Compound & Symmetry & Case & Functional & Remark & Result & observed \\
\hline
PdAuSn8 & C222 & - & DFT-PBE & without LO-TO splitting & top zone-centre optical mode 144 cm-1 & - \\
Cu3Sn & P63/mmc & neutral N interstitial, 24-atom cell & DFT-PBEsol & - & electronic DOS in a window of about ±0.4 eV centered on the Fermi energy 0.314 states/eV per atom & - \\
CrBr3 & R-3 & sheet, 1 layer & DFT (LDA) & - & cleavage energy 0.24 J m⁻² & - \\
tetragonal iron monoselenide & P4/nmm, No. 129 & nanosheet, 3L & DFT-PBE & doubtful & work function Φ 4.33 eV & FeSe (P4/nmm): work function = 5.05 eV (on the (001) face, by laser photoemission, on a cleaved crystal) \\
cubic ordered Al₀.₇₅In₀.₂₅N & Pm-3m, No. 221 & - & DFT-PBEsol & - & volume per atom 9.6 Å3/atom & - \\
beta-cobalt metal & - & - & DFT-PBE & - & net spin moment 1.61 μB/atom & saturation moment per atom = 1.7 μB (close-packed cubic) \\
orthorhombic InNi₂Sb & Pmn2₁, No. 31 & (100) facet, film thickness 7.6 Å & DFT-PBEsol & - & mean nearest-neighbour distance 2.525 Å; film thickness (nucleus to nucleus) 6.114 Å; min. internuclear distance 2.512 Å & - \\
orthorhombic cobalt monoboride & Pnma, No. 62 & (100) facet, film thickness 5.1 Å & rVV10 & - & electronic DOS in a window of about ±0.2 eV centered on the Fermi energy 0.804 states/eV per atom & - \\
orthorhombic W₃GeSi₅ & Fmm2, No. 42 & V_W⁰ center (next to 3 Ge and 7 Si), 27-atom simulation cell & DFT-r2SCAN & - & electronic DOS in a window of about ±0.4 eV centered on the Fermi energy 0.151 states/eV per atom & - \\
HfZrS4 & Imma & - & DFT-PBE & - & volume per atom 23.6 Å3/atom & - \\
nickel & - & (001) facet, film thickness 5.3 Å & DFT-r2SCAN & - & surface formation energy 2.60 J m⁻² & Ni (Fm-3m): mean surface energy = 2.28 J/m² \\
B2 rubidium chloride & - & (110) facet, film thickness 16.5 Å & PET-OMat-S+D3(BJ) (machine-learned potential) & - & surface formation energy 0.29 J m⁻² & - \\